GaInN2 (P3m1) (ordered P3m1 structure with 25% unlike-atom pairs) was studied in PBE0@PBE, where its theoretical band gap equals 1.87 eV. Experiment gives In0.5Ga0.5N (alloy, wurtzite, P63mc) a band gap of 1.75 eV (film, 295 K, optical absorption).
LuGa2AlO6 (R3) (R3 order with 100% unlike pairs) was studied in HSE06@PBE, where its theoretical band gap equals 4.75 eV.
In3GaN4 (Pm) was studied in SCAN, where its theoretical band gap equals 0.26 eV.
Within HSEsol, AsNb2O8Sb (P1) is found to have a theoretical band gap of 2.79 eV.
Within HSEsol, InO3Sc (R32) is found to have a theoretical band gap of 4.17 eV.
β-SnS (Cmcm) was studied in r2SCAN+rVV10, where its theoretical band gap equals 0.37 eV. As measured, SnS (orthorhombic (GeS-type, Pnma)) has a band gap of 1.16 eV (single crystal, 20 K, x-polarised optical absorption).
Within PBE0@PBE, Cl4GePb (R-3m) is found to have a theoretical band gap of 4.73 eV.
Within LDA, Ba2InO6Ta (Fm-3m) is found to have a theoretical band gap of 4.04 eV.
AlGaInN3 (P3m1) was studied in B3LYP, where its theoretical band gap equals 2.43 eV.
cubic Na3S4Sb was studied in HSE06@PBE, where its theoretical band gap equals 2.97 eV.
B2NP (Cm) ((001) plane strained biaxially by -1.5%) was studied in HSE06@PBE, where its theoretical band gap equals 1.40 eV.
Within rSCAN, zinc-blende GeSi is found to have a theoretical band gap of 0.78 eV. Experimentally, Si0.5Ge0.5 (alloy, amorphous) has an optical gap of 1.43 eV (film, hydrogenated a-Si,Ge:H, about 50 at.% Ge, magnetron sputtered, Tauc plot).
Within PBE, TiGeC2 (P3m1) is found to have a theoretical band gap of 1.38 eV.
Within PBEsol, NbMoN2 (P-3m1) (+3% biaxial strain in the (0001) plane, other dimensions held) is found to have a theoretical band gap of 0.00 eV.
AlGaO6Sc2 (P-6m2) was studied in WC, where its theoretical band gap equals 3.16 eV.
S3SeW2 (Cm) (uniaxial [010] strain of -1.5%) was studied in PBE+D3(BJ), where its theoretical band gap equals 0.88 eV.